Calculated properties

Within GW (G₀W₀@PBE), NaNbSe2 (space group P63/mmc, #194) is found to have a computed bandgap of 0.79 eV. Within DFT-LDA, PbZnSeTe (space group P3m1) is found to have a crystal density of 6.537 g cm⁻³, a mean NN distance of 2.632 Å, a length of lattice vector a of 4.062 Å, a c-axis lattice parameter of 8.517 Å and an average distance from the Zn site to its 4 nearest neighbors of 2.500 Å. Within GGA-PBEsol, ordered GaP0.75As0.25 (space group Amm2, #38) is found to have a length of lattice vector a of 3.886 Å, a unit-cell edge length b of 7.769 Å, a c-axis lattice parameter of 10.98 Å, a crystal density of 4.477 g cm⁻³ and a mean NN distance of 2.365 Å. BAl3AsSb3 (space group R3m, #160) was studied in SevenNet-l3i5 (machine-learned potential), where its lowest optical phonon frequency at Γ (imaginary shown as negative) equals 44.25 1/cm. Within LAK, Hf3NbFe8 (space group P3m1, #156) (under uniaxial strain of +1.6% in the [0001] direction) is found to have a magnetic moment per atom of 1.31 μB per atom. Within PBE+U, LiLa4MnO8 (space group Cmmm, #65) is found to have an average volume per atom of 13.5 Å3/atom. Within PBE+U, Co4BiB3O10 (space group Cm, #8) is found to have an average volume per atom of 11.2 Å3/atom. ordered MoS1.5Se0.5 (space group P21/m, #11) was studied in PBE+D3(BJ), where its shortest center-to-vertex distance in the Se coordination polyhedron equals 2.520 Å and its distance from selenium to the furthest atom in its first coordination sphere equals 2.521 Å. Within GFN1-xTB (tight binding), ordered Ge0.5Si2.5N4 (space group Pm, #6) ((001) in-plane biaxial strain of -1.5%) is found to have an average volume per atom of 11.4 Å3/atom. LiNbSe3 (space group C2/c, #15) was studied in GGA-PBE (remark: doubtful: it includes the strain energy of another functional's geometry), where its energy relative to the C2/m ordering equals 39.63 meV/atom. Within DFT-LDA, ScBN2 (space group Pmmn, #59) (with the lattice vectors of AlBN2) (remark: doubtful: the gap is so narrow that the bands may be inverted) is found to have a m_h* (harmonic average over directions) of 0.726 m_0. Within SevenNet-0 (machine-learned potential), Mn3CoCu2Al6 (space group P4/mmm, #123) is found to have an average volume per atom of 12.9 Å3/atom. GaS (space group P63mc, #186) was studied in PBEsol+D3(BJ), where its electron effective mass m* equals 0.49 m_0. Within GGA-PBE, In2AlNAs2 (space group I-4m2, #119) (remark: without LO-TO splitting) is found to have a highest-frequency Γ mode without LO–TO splitting of 406 1/cm. Experimentally, unstrained In0.5Ga0.5P (alloy, F-43m) has a highest zone-centre phonon of 372 cm⁻¹ (infrared transmission). CuPt-type In0.5Ga0.5P ((0001) in-plane biaxial strain of +1.5%) was studied in PBE+D3(BJ) (remark: without LO-TO splitting), where its highest-frequency Γ mode without LO–TO splitting equals 350 1/cm. InGa3Al2N6 (space group Cm, #8) ((001) in-plane biaxial strain of +3%) was studied in DFT-LDA, where its length of lattice vector a equals 12.12 Å, its unit-cell edge length b equals 3.279 Å, its c-axis lattice parameter equals 7.416 Å, its crystal density equals 5.410 g cm⁻³, its mean NN distance equals 1.934 Å and its shortest center-to-vertex distance in the In coordination polyhedron equals 2.097 Å.